DFT results

According to DFT-HSE06, klebelsbergite (Sb4O4(SO4)(OH)2) has a computed least direct gap of 4.59 eV and a computed band gap with spin-orbit coupling of 4.56 eV. According to r2SCAN+U+rVV10 fit to orders, Monte Carlo, Cr1 H1 O4 V1 (Pm) has a Curie temperature by the fit to orders of 155 K. At the DFT-PBE level, the calcium hafnium oxide Ca2Hf5O12 (P-1) shows a formation energy of -3.37 eV per atom. According to DFT-r2SCAN, As1 Li7 O10 Si2 (Pmn21) has a density of 2.83 g/cm³, an energy above competing phases of 6 meV/atom and a cohesive energy of 5.05 eV/atom. According to DFT-r2SCAN, the Na-In-Sn compound NaInSn2 (P212121) has a volume of 30.0 Å³ per atom. According to r2SCAN+U, KCoF3 (Pm-3m) has a largest altermagnetic splitting of 0.06 eV, a mean altermagnetic splitting of 0.010 eV and a lead of the best altermagnetic order over the best other of 13.4 meV per magnetic atom. According to r2SCAN+U, H1 Mn2 O4 (P21/m) has a computed band gap of 1.52 eV. At the r2SCAN+U level, Mn2Tc3O8 (C2/m) shows a density of 5.86 g/cm³ and an energy above competing phases of 14 meV/atom. At the DFT-r2SCAN level, V2O5 (Fdd2) shows a volume of 19.2 Å³ per atom. When V2O5 (Pmmn) is measured, the volume is 12.80 Å³/atom (292 K, diffraction). At the r2SCAN+D4 level, BiCdO3 (R3) shows a density of 8.55 g/cm³ and an energy above competing phases of 0 meV/atom. According to DFT-PBE, rubidium hexafluoroscandate (Fm-3m) has a volume of 20.8 Å³ per atom. According to DFT-HSE06, Cs2 S4 Si1 Zn1 (Imm2) has a volume of 31.9 Å³ per atom. According to r2SCAN+rVV10, the potassium strontium iodide K2SrI4 (I-42d) has a volume of 39.3 Å³ per atom. At the r2SCAN+rVV10 level, the Na-Ba-Pb compound NaBaPb6 (P4/mmm) shows a volume of 30.7 Å³ per atom. At the r2SCAN+U level, Co1 O6 Sb1 Sr2 (C2/m) shows a volume of 12.4 Å³ per atom. At the r2SCAN+U level, Mn1 Na1 O4 Sb1 (P4/nmm) shows a density of 4.89 g/cm³ and an energy above competing phases of 141 meV/atom.